First-principles data

double perovskite strontium aluminum tantalate / r²SCAN0 / calculated direct gap E_g,dir 6.243 eV / median energy of optical transitions 12.42 eV
V3InN in Cmcm / MACE-MPA-0 (machine-learned potential) (remark: without LO-TO splitting) / ω_max(Γ) 600 cm^-1
InAl4N2P3 in I-4m2 / MACE-MPA-0 (machine-learned potential) / lowest q = 0 optical phonon frequency ν_opt (minus sign if imaginary) 62.67 cm^-1
Bi4SeSTe4 in C2/m, ordered C2/m structure with 100% unlike-atom pairs / rev-vdW-DF2 / average electron effective mass 0.12 mₑ
Mn7Pb in Fm-3m / DFT (PBEsol) (remark: doubtful) / volume per atom 12.6 Å³/atom
Pb4STe3 in R-3m, +3% equibiaxial strain in (0001), other strain components zero / WC / calculated direct gap E_g,dir 0.546 eV
HfCo4Ga3 in I4/mmm / PBEsol+DMFT / calculated E_g 0.00 eV
ZrNbMo2Cr4C4 in I4mm, under 7.5 GPa pressure / r2SCAN meta-GGA / volume strain ε_V -2.603 %
Au3Ag in Pmm2 / r2SCAN meta-GGA / ΔH_f -0.04 eV atom⁻¹
Rb2Au2SeS5 in C2 / OFR2 / volume per atom 27.1 Å³/atom
SrCaZnS3 in Cmcm / DFT (PBEsol) / volume per atom 22.4 Å³/atom
RhCu3Pd2 in P4/mmm / r2SCAN meta-GGA / volume per atom 13.2 Å³/atom
KGdTe2 in R-3m / SevenNet-0 (machine-learned potential) / volume per atom 37.2 Å³/atom; vs measured: volume 35.66 Å³/atom (diffraction)
FeCo3Au3 in Cm, +1.5% uniaxial strain parallel to [100] / r2SCAN meta-GGA / density of states within about 0.2 eV of the Fermi energy 0.579 states/eV per atom / spin polarization around the Fermi energy -56.74 % / maximum local spin moment 3.162 μB / strain energy 0.710 meV atom⁻¹ / uniaxial stress (+ tensile, − compressive) 0.930 GPa
Ti2CrZn in P4/mmm / MACE-MPA-0 (machine-learned potential) / bulk modulus K 113 GPa
V2MoSe6 in P1, ordered variant in Cm / BEEF-vdW / density of states within about 0.4 eV of the Fermi energy 0.466 states/eV per atom
Dy2BiO2 in I4/mmm / WC / density of states within about 0.2 eV of the Fermi energy 5.589 states/eV per atom / spin polarization around the Fermi energy -97.88 % / maximum local spin moment 4.802 μB
TaW2CN2 in P3m1 / PET-OMat-S (machine-learned potential) / bulk modulus K 351 GPa
ZnNi5 in Cmmm / r2SCAN meta-GGA / magnetic moment per atom 0.45 μB per atom
ZrCoZn5 in P4/mmm, (001) in-plane biaxial strain of -1.6% / r2SCAN meta-GGA / calculated E_g 0.00 eV
C6H12Te2 in P-1, on the lattice of C6H12Se2 / HSE06+D3 / calculated direct gap E_g,dir 1.960 eV
FePt2Mn in Pmmm / rVV10 (remark: not the ground state) / magnetocrystalline anisotropy per atom (positive favours an easy axis over an easy plane) -1.156 meV atom⁻¹ / volumetric magnetocrystalline anisotropy K_mc (positive for easy axis, negative for easy plane) -12.53 MJ/m³ / orbital moment m_orb of the most strongly magnetic element 0.027 μB / Poisson's ratio from the Hill-averaged bulk and shear moduli 0.326 / longitudinal wave velocity of the polycrystalline aggregate 4.253 km s⁻¹ / transverse elastic wave velocity in the polycrystal 2.160 km s⁻¹
Au2NiSn in P4/nmm / PET-OMat-S (machine-learned potential) / bulk modulus K 110 GPa
Hf2NbGe2 in P4/mbm / PET-OMat-S (machine-learned potential) / bulk modulus K 152 GPa
Cs2LiCrF6 in P-3m1 / DFT (PBEsol) / VRH shear modulus G 10.81 GPa / Hill Young's modulus E_H 28.65 GPa / second-order elastic constant C11 47.06 GPa / second-order elastic constant C12 20.72 GPa / second-order elastic constant C13 8.99 GPa / second-order elastic constant C33 75.88 GPa
alpha-cristobalite silicon dioxide / r2SCAN meta-GGA / calculated E_g 6.33 eV; vs measured: SiO2 (amorphous, fused silica): band gap 9.0 eV (298 K)
MgSnAs2O8 in C2/m, lattice fixed to that of MgSnP2O8 / DFT (PBEsol) (remark: doubtful) / directionally averaged hole effective mass (harmonic mean) 1.650 mₑ
Nb2MoPt in P4/mmm / MACE-MPA-0 (machine-learned potential) / bulk modulus K 212 GPa
zincblende cadmium(II) selenide, +0.75% uniaxial strain parallel to [111] / PET-OMAD-S (machine-learned potential) / volume per atom 28.2 Å³/atom; vs measured: unstrained CdSe (P63mc): volume 28.05 Å³/atom (diffraction)
Cd4Zn2S3Te3 in P3m1 / r2SCAN meta-GGA / calculated E_g 0.57 eV
SrScS2 in Imma, ordered variant in C2/m / r2SCAN meta-GGA / density of states within about 0.4 eV of the Fermi energy 0.433 states/eV per atom / energy relative to the R-3m ordering 74.91 meV atom⁻¹
SrCF in C2/m, (001) in-plane biaxial strain of -4.5% / HSE06 hybrid DFT / volume per atom 17.0 Å³/atom